Calculated properties

Calculations on Li3SbNi2O6 (C2/m) with PBE+U yield a maximum site-projected spin moment of 1.770 μ_B. As measured, it has an ordered moment of 1.62 μB (for Ni, low-temperature neutron powder diffraction).
Calculations on ferrous bromide (P4_2/mnm) with PBE+U (remark: not the ground state) yield a maximum site-projected spin moment of 3.580 μ_B. In experiments on FeBr2 (P-3m1), the ordered moment is 4.2 μB (for Fe, 4.2 K).
With HSE, we obtain for La2TiMnS6 (Fm-3m) a maximum site-projected spin moment of 4.015 μ_B.
Calculations on Mg3NiCr8O16 (Cm) with PBE+U yield a maximum site-projected spin moment of 2.930 μ_B.
With rev-vdW-DF2, we obtain for Co3SSe2 (P4/nmm) a maximum site-projected spin moment of 0.265 μ_B.
With GGA-PBE, we obtain for WCoSr2S6 (Fm-3m) (P = 2 GPa) a maximum site-projected spin moment of 1.046 μ_B.
Calculations on GaV4S8 (F-43m) with GGA-PBE yield a maximum site-projected spin moment of 1.209 μ_B. In the lab, GaV4S8 (R3m) shows an ordered moment of 0.3 μB (for V, the larger of two sites' moments, at 1.5 K, by neutron diffraction, on a powder).
With GGA-PBE, we obtain for ZnNiBa4 (F-43m) a maximum site-projected spin moment of 0.010 μ_B.
With HSE, we obtain for BaFe2NbO6 (R3) a maximum site-projected spin moment of 4.101 μ_B.
Calculations on La3GdPt4Bi4 (P-43m) (+0.75% uniaxial strain along [001]) with GGA-PBE yield a maximum site-projected spin moment of 6.957 μ_B, a ΔE vs. the undeformed cell of 0.508 meV per atom and an applied uniaxial stress (σ > 0 for tension) of 0.778 GPa.
With PBE+U, we obtain for VCrKO5 (Pmn2_1) a maximum site-projected spin moment of 2.060 μ_B.
Calculations on TiNbO4 (P-4m2) (at 3 GPa) with HSE yield a maximum site-projected spin moment of 0.581 μ_B.